DFT results

According to PBEsol, ordered Mg0.5Cd0.5Te (P-4m2) ([001] axis strained uniaxially by -0.8%) has a V/N of 34 Å³ per atom.
According to PBEsol, ordered Hf0.5Zr0.5N (Pmma) has a mass per unit volume of 10.69 g/cm3 and an average distance from each atom to its closest neighbor of 2.262 Å.
At the vdW-DF-cx level, t-zirconium oxide (remark: without LO-TO splitting) shows a highest-frequency Γ mode without LO–TO splitting of 645 cm^-1. Experimentally, it has a highest zone-centre phonon of 648 cm⁻¹ (tetragonal, powder, Raman spectroscopy).
At the PBEsol level, Pb2TiNbO6 (P4/mmm) shows a ΔE_f of -2.3 eV per atom.
At the BLYP level, a sheet of Bi2SeTe2 shows an IP of 5.4 eV.
According to r2SCAN, PbSnSeTe (P4/mmm) ([001] axis strained uniaxially by +3%) has a calculated energy gap of 0.0 eV.
At the r2SCAN level, MnCdTe2 (P4/mmm) (remark: not the ground state) shows a DOS near E_F (about ±0.2 eV) of 0.206 states/eV per atom, an average band velocity magnitude at E_F of 5.281 10⁵ m/s, a spin polarisation of the electronic states near the Fermi level of 79.15 % and a largest atomic spin magnetic moment of 4.467 Bohr magnetons.
According to PBEsol, CoFe3 (P4/mmm) has a DOS near E_F (about ±0.2 eV) of 0.632 states/eV per atom, an average band velocity magnitude at E_F of 3.496 10⁵ m/s, a spin polarisation of the electronic states near the Fermi level of 7.32 % and a largest atomic spin magnetic moment of 2.517 Bohr magnetons.